BEEF-vdW gives LiTiPdGa (space group F-43m) a bulk modulus B0 of 111 GPa. G0W0+BSE gives alpha-GaN (+1.2% [11-20] uniaxial strain) a refractive index at 589 nm including excitonic effects of 2.532. In experiments on unstrained GaN (wurtzite, P63mc), the refractive index is 2.4 (at 555 nm, 300 K). hybrid DFT (HSE06) gives La2CuAl3 (space group Cm) a Debye temperature from elastic constants of 341.6 K. PET-OMAD-S (machine-learned potential) gives LiPtGa2 (space group #225) a bulk modulus B0 of 111 GPa. DFT-PBEsol predicts that NbRhCo4 (space group #216) has a V/N of 12.0 A^3/atom. DFT-PBEsol predicts that SrPbN2 (space group I-42d) has a V/N of 18.1 A^3/atom. PET-OMAD-S (machine-learned potential) predicts that rutile GeO2 (space group P42/mnm) has an elastic stiffness constant C44 of 145.6 GPa, a ν_VRH of 0.262, a longitudinal sound velocity vl (polycrystalline) of 8.061 km/s, a vt (polycrystal) of 4.577 km/s and a Debye temperature from elastic constants of 717.5 K. In the lab, it shows a C44 of 161.5 GPa (single crystal, ultrasonics), a Poisson's ratio of 0.26 (tetragonal), a longitudinal speed of sound of 8.56 km/s (rutile, 298 K), a transverse speed of sound of 4.9 km/s (rutile, 298 K) and a Debye temperature of 870 K (tetragonal). DFT-PBEsol gives Cd3HgBi4As4 (space group #156) a density of states within about 0.4 eV of the Fermi energy of 0.407 states/eV per atom, an isotropic shear modulus μ (Hill approximation) of 18.29 GPa, an isotropic Young's modulus in the Voigt–Reuss–Hill (VRH) scheme of 48.34 GPa, an elastic stiffness constant C11 of 76.80 GPa, an elastic stiffness constant C12 of 24.86 GPa and an elastic stiffness constant C13 of 36.17 GPa. SG4 gives BSe (space group #166) a computed direct band gap of 2.842 eV. PET-OMat-S (machine-learned potential) gives ScTe (space group #194) (under biaxial strain of -0.8% in the (0001) plane) a V/N of 25.5 A^3/atom. When unstrained ScTe (P63/mmc) is measured, the volume is 24.71 Å³/atom (293 K, diffraction). DFT-PBEsol gives NaMgHgSb (space group #216) an E_f of -0.34 eV/atom. WC gives PbTi2O5 (space group #59) a V/N of 13.2 A^3/atom. PET-OMat-S+D3(BJ) (machine-learned potential) gives ZnAl2Se4 (space group #111) an E_f of -0.79 eV/atom. hybrid DFT (HSE06) predicts that RbLaSeTe (space group #160) has a computed band gap Eg of 2.46 eV. LC-ωPBE gives CuAu-ordered CuInS2 (space group #115) (under biaxial strain of +1.5% in the (110) plane) a computed band gap Eg of 6.19 eV. When unstrained CuInS2 (chalcopyrite, I-42d) is measured, the band gap is 1.55 eV (single crystal, 4.2 K, photoluminescence). DFT (r2SCAN) predicts that ScInSe2 (space group P63/mmc) (-2% biaxial strain in the (0001) plane) has an E_strain of 6.085 meV/atom and a mean in-plane stress σ∥ (positive = tensile) of -1.982 GPa. r2SCAN+rVV10 predicts that AgTlSnCl5F (space group #1) has a unit-cell edge length a of 6.273 Å, a cell length b of 6.348 Å, a cell parameter along the c axis of 6.489 Å, a mass density of 4.494 g/cm3, an average nearest-neighbor distance of 2.378 Å and a minimum first-shell distance around Tl of 2.615 Å. DFT-PBEsol gives CuS (space group #186) a density of states within about 0.4 eV of the Fermi energy of 0.757 states/eV per atom. MACE-MPA-0 (machine-learned potential) gives LuCuOS (space group #166) an E_f of -2.14 eV/atom. PBE0 gives Ge2SiN4 (space group Imma) (-1.5% biaxial strain in the (001) plane) a computed band gap Eg of 4.35 eV. DFT-PBEsol predicts that Sc3AlAsS3 (space group #71) has a density of states within about 0.4 eV of the Fermi energy of 0.427 states/eV per atom, an isotropic shear modulus μ (Hill approximation) of 50.75 GPa, an isotropic Young's modulus in the Voigt–Reuss–Hill (VRH) scheme of 128.7 GPa, a maximum zone-centre vibrational frequency of the computational cell of 336.9 1/cm, a formation energy referenced to the I4/mmm phases of Sc4AsS3 and Al4AsS3 of 40.32 meV/atom and a ν_VRH of 0.268. DFT (r2SCAN) predicts that CaMgSe2 (space group #160) has a harmonic mean of the directional hole effective masses of 0.442 m0. PET-OMat-S (machine-learned potential) gives LiIrS2 (space group P-3m1) an isotropic shear modulus μ (Hill approximation) of 38.76 GPa, an isotropic Young's modulus in the Voigt–Reuss–Hill (VRH) scheme of 99.38 GPa, an elastic stiffness constant C11 of 192.4 GPa, an elastic stiffness constant C12 of 63.88 GPa, an elastic stiffness constant C13 of 38.88 GPa and an elastic stiffness constant C33 of 82.94 GPa. hybrid DFT (HSE06) predicts that Heusler ScCo2Sn (+3% biaxial (001) strain at constant perpendicular cell length) (remark: doubtful) has an E_strain of 18.84 meV/atom and a mean in-plane stress σ∥ (positive = tensile) of 5.734 GPa.